| crystal | symmetry | experiment | functional | remark | ΔE<sub>f</sub> [eV atom⁻¹] |
|---|---|---|---|---|---|
| tetragonal NbSiC<sub>2</sub> | P-4m2 | - | PBE | - | 0.21 |
| trigonal TiSiC<sub>2</sub> | P3m1 | - | MACE-MPA-0 (machine-learned potential) | - | -0.13 |
| hexagonal WAl<sub>5</sub> | P6<sub>3</sub>22 | - | WC | - | -0.16 |
| B2 RuSi | - | RuSi (phase not stated): formation enthalpy -15.9 kcal/mol (298 K) | optB88-vdW | - | -0.41 |
| zinc-blende CdS | F-43m | formation enthalpy -147.6 kJ/mol, or -0.7651 eV/atom (powder, 298 K, oxide melt drop solution calorimetry) | revPBE+D3(BJ) | - | -0.72 |
| hexagonal Ni<sub>3</sub>AgIn<sub>2</sub> | P-6m2 | - | MACE-MPA-0 (machine-learned potential) | - | -0.05 |
| hexagonal AgCu<sub>2</sub>Al | P-6m2 | - | r2SCAN+D3(BJ)-ATM | - | 0.25 |
| TiWMoAl | F-43m | - | PBE | doubtful: it includes the strain energy of another functional's geometry | -0.12 |